DFT results

When Sr (Fm-3m) is measured, the C44 is 9.9 GPa (from measured phonon spectra). We ran DFT-LDA on face-centered cubic Sr and found that its stiffness matrix element C33 is 17.5 GPa, its stiffness matrix element C44 is 17.0 GPa and its stiffness matrix element C66 is 17.0 GPa.

We ran RPBE on hP12-WB2 in P63/mmc and found that its stiffness matrix element C33 is 658 GPa, its stiffness matrix element C44 is 218 GPa and its stiffness matrix element C66 is 216 GPa.

Experiment gives Cr (Im-3m) a C44 of 99 GPa (bcc, 298 K). When bcc Cr is calculated with revPBE, the stiffness matrix element C33 is 386 GPa, the stiffness matrix element C44 is 94.7 GPa and the stiffness matrix element C66 is 94.7 GPa.

We ran vdW-DF3-opt2 on Pb3Bi2S6 in Cmcm and found that its stiffness matrix element C33 is 92.8 GPa, its stiffness matrix element C44 is 5.2 GPa and its stiffness matrix element C66 is 39.6 GPa.

When marcasite-type FeSe₂ is calculated with rev-vdW-DF2, the stiffness matrix element C33 is 241 GPa, the stiffness matrix element C44 is 71.8 GPa and the stiffness matrix element C66 is 118 GPa.

As measured, ZnAl2O4 (Fd-3m) has a C44 of 139 GPa (spinel, single crystal, 298 K, Brillouin scattering). When ZnAl2O4 spinel in Fd-3m is calculated with HSE06+D3, the stiffness matrix element C33 is 315 GPa, the stiffness matrix element C44 is 153 GPa and the stiffness matrix element C66 is 153 GPa.

When BaMnF₄ in Cmc2₁ is calculated with vdW-DF-cx, the stiffness matrix element C33 is 62.1 GPa, the stiffness matrix element C44 is 18.7 GPa and the stiffness matrix element C66 is 22.3 GPa.

We ran vdW-DF-cx on ZnSO₄·7H₂O in P2₁2₁2₁ and found that its stiffness matrix element C33 is 36.4 GPa, its stiffness matrix element C44 is 12.2 GPa and its stiffness matrix element C66 is 19.1 GPa.

When GaV4S8 in F-43m is calculated with SCAN, the stiffness matrix element C33 is 138 GPa, the stiffness matrix element C44 is 54.8 GPa and the stiffness matrix element C66 is 54.8 GPa.

Experimentally, SnS2 (P-3m1) has a C33 of 39 GPa (2H (also labelled 1T), trigonal berndtite, single crystal, 295 K, rho*v_L^2 from time-domain Brillouin scattering velocity). We ran vdW-DF-cx on 1T-SnS₂ and found that its stiffness matrix element C33 is 25.8 GPa, its stiffness matrix element C44 is 10.0 GPa and its stiffness matrix element C66 is 46.4 GPa.

When Si₂ON₂ in Cmc2₁ is calculated with GGA-PBEsol, the stiffness matrix element C33 is 306 GPa, the stiffness matrix element C44 is 131 GPa and the stiffness matrix element C66 is 72.8 GPa.

We ran B3LYP on gillespite I (BaFeSi₄O₁₀) and found that its stiffness matrix element C33 is 94.0 GPa, its stiffness matrix element C44 is 17.3 GPa and its stiffness matrix element C66 is 44.9 GPa.